formula	symmetry	case	functional	remark	result	measured
As₂NiRb₂	Cmcm	(100) face, 13.5 Å slab	HSE06	-	calculated minimum direct band gap 0.685 eV	-
Bi₂O₇Ti₂	C2/m	(110) face, 16.7 Å slab	PBEsol	-	calculated minimum direct band gap 2.678 eV	bulk Bi2O7Ti2 (Fd-3m): band gap 3.0 eV
As₂Se₃	P3̄m1	nanosheet, thickness of 2 layers	GW (G0W0 from r2SCAN)	-	calculated minimum direct band gap 1.236 eV	bulk As2Se3 (phase not stated): smallest direct gap 2.2 eV (single crystal, optical absorption and photoconduction)
AsCa₂Cu₂P	P6̄m2	(112̄0) face, 8.1 Å slab	HSE06	-	calculated minimum direct band gap 1.353 eV	-
Mg2ZnO3	Cmc21	(110) surface, 9.8 Å film	HLE17	-	calculated minimum direct band gap 3.749 eV	-
Ge₂STe	P2₁/m	(100) face, 17.3 Å slab	PBEsol	doubtful: the cells may differ in a second way, such as a distortion that only some of them made, so their differences needn't come from the stated change	calculated minimum direct band gap 0.634 eV	-
AsCsPb	R3m	(010) face, 19.6 Å slab	r2SCAN	-	calculated minimum direct band gap 0.738 eV	-
hexagonal perovskite BaNiO₃	-	(112̄0) face, 11.2 Å slab	r2SCAN	-	calculated minimum direct band gap 1.107 eV	-
Mo₃S₁₀W₂	Cm	-	vdW-DF-cx	-	calculated minimum direct band gap 1.414 eV	Mo0.6W0.4S2 (alloy, P63/mmc): optical gap 1.83 eV (film, 5.2 nm, A exciton peak in optical transmission)
Mg₂Se₅Zn₃	I4̄m2	-	HSE06	-	calculated minimum direct band gap 2.736 eV	-
As₄BeSn₂Zn	I4̄	(100) face, 5.7 Å slab	LDA	-	calculated minimum direct band gap 0.728 eV	-
PbS₂	Pa3̄	(110) face, 9.7 Å slab	mBEEF	-	calculated minimum direct band gap 1.688 eV	-
K₂Li₂SnTe₄	Fmm2	(110) face, 8.6 Å slab	HSE06	-	calculated minimum direct band gap 2.240 eV	-
Pb₄SSeTe₂	Cm	(010) face, 11.0 Å slab	sX-LDA	-	calculated minimum direct band gap 0.889 eV	-
LiCaBi	Pnma	(010) surface, 11.7 Å film	HSE06	-	calculated minimum direct band gap 0.867 eV	-
Bi₃O₆Sc	P2₁/c	(010) face, 9.2 Å slab	HSE12s	-	calculated minimum direct band gap 3.359 eV	-
ilmenite-type GeO₃Zn	R3̄	(101̄1) face, 4.1 Å slab	HSE06	-	calculated minimum direct band gap 4.059 eV	-
GaI₄Y	C2/m	nanosheet, thickness of 3 layers	HSE06	-	calculated minimum direct band gap 1.941 eV; hole eff. mass (directional harmonic avg.) 0.488 m₀	-
Hf₃Pt₂Se₁₀	C2/m	nanosheet, thickness of 2 layers	HSE06+D3	-	calculated minimum direct band gap 1.365 eV	-
Al5P4As	Cm	(010) surface, 3.9 Å film	HSE06	-	calculated minimum direct band gap 3.075 eV	-
BrI₂La	Cmcm	-	HSE06+D3	-	calculated minimum direct band gap 3.444 eV	-
PtS₂	Pbca	nanosheet, thickness of 3 layers	HSE06	-	calculated minimum direct band gap 2.646 eV	-
Sb₂Sr₂Te	I4/mmm	(101) face, 16.6 Å slab	HISS	-	calculated minimum direct band gap 0.415 eV	-
STe₄Zn₅	Imm2	(100) face, 4.2 Å slab	HSE06	-	calculated minimum direct band gap 3.383 eV	-
MgCd2O3	Cc	(010) surface, 15.6 Å film	r2SCAN	-	calculated minimum direct band gap 1.294 eV	-
CdMgSe₄Zn₂	Cm	(010) face, 4.1 Å slab	r2SCAN	-	calculated minimum direct band gap 2.869 eV	-
HgTe₄Zn₃	Cm	(010) face, 4.4 Å slab	PBEsol	-	calculated minimum direct band gap 1.992 eV	-
ZrBrCl	R3m	sheet, 3 layers	N12-SX	-	calculated minimum direct band gap 1.313 eV	-
In2GaAlTe4	C2	(100) surface, 10.5 Å film	WC	doubtful: the cells may differ in a second way, such as a distortion that only some of them made, so their differences needn't come from the stated change	calculated minimum direct band gap 0.498 eV	-
CaAl2Si2-type As₂BaMg₂	-	(112̄0) face, 8.9 Å slab	r2SCAN+rVV10	-	calculated minimum direct band gap 1.663 eV	-
Cl₂N₂S₃	P2₁	nanosheet, 1-layer-thick film	r2SCAN+D4	-	calculated minimum direct band gap 2.117 eV	-
CdO₄Se	Pmn2₁	(100) face, 6.6 Å slab	PBEsol	-	calculated minimum direct band gap 2.652 eV	-